Computed values

1. YGaO3 in R32, R32 order with 71% unlike pairs: PBEsol lattice parameter a 5.396 angstrom, c lattice constant 14.25 angstrom, density ρ 5.731 g/cm3, avg. NN distance r_NN 2.062 angstrom
2. tetragonal NiIn2F4 in I4/mmm: PBEsol (remark: not the ground state) directionally averaged hole effective mass (harmonic mean) 2.028 m_e, largest atomic spin magnetic moment 1.636 Bohr magnetons
3. orthorhombic VTiO4 in Cmmm, +1.5% axial strain in the [001] direction: PET-OMat-S (machine-learned potential) mean atomic volume 10.5 Å^3/atom
4. PtIn2 in Fm-3m, at 2 GPa: PBEsol mean atomic volume 21.2 Å^3/atom; vs lab value: PtIn2 (Fm-3m) at ambient pressure: volume = 21.48 Å³/atom (diffraction)
5. monoclinic V3Al3N8 in Pm, biaxially strained by +1.5% in the (100) plane: PBEsol mean atomic volume 11.9 Å^3/atom
6. Au2In3Sb in R3m: PET-OMAD-S (machine-learned potential) bulk modulus B_0 71 GPa
7. hexagonal TaVSe4 in P-6m2, FM: PBE+D3(BJ) mean atomic volume 20.4 Å^3/atom
8. K3NaCr2O8 in P-3m1, +1% uniaxial strain along [0001]: PBEsol E_strained − E_unstrained 0.222 meV atom⁻¹, σ_uniaxial (tensile > 0) 0.631 GPa
9. rock salt CsCl in Fm-3m: PBEsol+SOC mean atomic volume 40.8 Å^3/atom; vs lab value: volume = 43.24 Å³/atom (diffraction)
10. tetragonal Cd4GeSiO8 in I-4, using the Zn4GeSiO8 cell parameters: PBEsol avg. NN distance r_NN 1.803 angstrom, mean distance between the cadmium site and the 4 closest atoms 2.113 angstrom
11. orthorhombic Ni2GeSi in Pmn21, +2.4% axial strain in the [001] direction: PBE longest Ge–neighbour distance in the first coordination sphere 2.761 angstrom, mean ε_trans -0.730 %
12. monoclinic MoW3S2Se6 in Pm, +1.5% axial strain in the [010] direction: PET-MAD-S 1.6+D3(BJ) (machine-learned potential) mean atomic volume 20.3 Å^3/atom